monoclinic Si₃Ge₃Sn₂ [Pc], superlattice period 2 + 2; DFT-r2SCAN; average distance from Ge to its 4 nearest neighbors: 2.533 Å; average distance from Si to its 4 nearest neighbors: 2.471 Å
monoclinic RuCo₄ [C2/m]; optB86b-vdW; mean density of states in a window of roughly ±0.4 eV centred on E_F: 1.522 states/eV per atom; spin polarization near E_F: -18.29 %; maximum local spin moment: 1.332 μ_B
trigonal InGaSb₂ [P3m1], superlattice period 3 + 3; DFT-PBEsol; enthalpy of formation: -0.07 eV atom⁻¹
orthorhombic MnCoPt₂Pd₂Ni₂ [Pmmm], superlattice period 1 + 1; vdW-DF2; mean density of states in a window of roughly ±0.4 eV centred on E_F: 1.062 states/eV per atom; spin polarization near E_F: -42.53 %; maximum local spin moment: 3.739 μ_B
orthorhombic LaThZn₄ [Pmma], superlattice period 2 + 2; DFT-PBEsol; mean density of states in a window of roughly ±0.4 eV centred on E_F: 0.857 states/eV per atom
trigonal CoNiCu₂ [P3m1]; DFT-PBEsol; mean density of states in a window of roughly ±0.4 eV centred on E_F: 0.877 states/eV per atom; spin polarization near E_F: -59.77 %; maximum local spin moment: 1.769 μ_B
Li4In2SbAs [Pmma], 2 + 2 superlattice; DFT-PBEsol; mean atomic volume: 18.6 A^3/atom
hexagonal InAlO₃ [P6₃/mmc]; MACE-MPA-0+D3(BJ) (machine-learned potential); mean atomic volume: 11.0 A^3/atom
CrMoN2 [P3m1], 2 + 2 superlattice; DFT (LDA); mean atomic volume: 8.7 A^3/atom
monoclinic In₂AlGaN₄ [Cm], superlattice period 1 + 1; PBE+D3; mean atomic volume: 13.5 A^3/atom
orthorhombic PtAu [Cmmm], superlattice period 3 + 3; SCAN; mean density of states in a window of roughly ±0.4 eV centred on E_F: 0.681 states/eV per atom
PtO2, sheet; vdW-DF-C09; ionization potential: 7.11 eV
GaS, 2D sheet, bilayer, 180° twist, S on top of Ga; rev-vdW-DF2; EA: 4.05 eV
VS2, sheet; DFT-HSE06; maximum local spin moment: 1.145 μ_B
SnS₂, 2D sheet; PET-OMAD-S+D3(BJ) (machine-learned potential); enthalpy of formation: -0.48 eV atom⁻¹
hexagonal EuGe₂ [P6/mmm]; DFT-r2SCAN; maximum local spin moment: 6.445 μ_B
Bi₂Te₃, 2D sheet, parallel bilayer, Te-on-Te stacking; DFT (LDA); ionization potential: 5.31 eV
LaLuGeI2, sheet; PBE+D3(BJ); a: 4.275 Å; average nearest-neighbor distance ⟨d_NN⟩: 3.027 Å; thickness excluding van der Waals radii: 7.233 Å
orthorhombic YTiC₄ [Pmmm]; SevenNet-0 (machine-learned potential); enthalpy of formation: -0.02 eV atom⁻¹
diamond-cubic Ge [Fd-3m]; DFT-PBEsol; density: 5.289 g cm⁻³; average nearest-neighbor distance ⟨d_NN⟩: 2.456 Å; a: 5.671 Å; average distance from Ge to its 4 nearest neighbors: 2.456 Å [lab value: density 5.36 g/cm³ (diamond cubic), a = 5.657 Å (single crystal, p-type, net acceptors 3e16 cm-3)]
Bi2S3, sheet, two layers, turned 180°, S over S; PBE+D3; adhesion energy between the two layers: 0.201 J m⁻²
orthorhombic Zn₂SeTe [Pmn2₁]; optB88-vdW; direction-averaged hole mass m_h (harmonic mean): 0.186 m0
millerite (NiS) [R3m]; PET-OMat-S (machine-learned potential); mean atomic volume: 13.8 A^3/atom [lab value: volume 14.02 Å³/atom (diffraction)]
trigonal VCrMo₂N₄ [P-3m1], superlattice period 2 + 2; DFT-PBE (remark: doubtful); mean atomic volume: 9.3 A^3/atom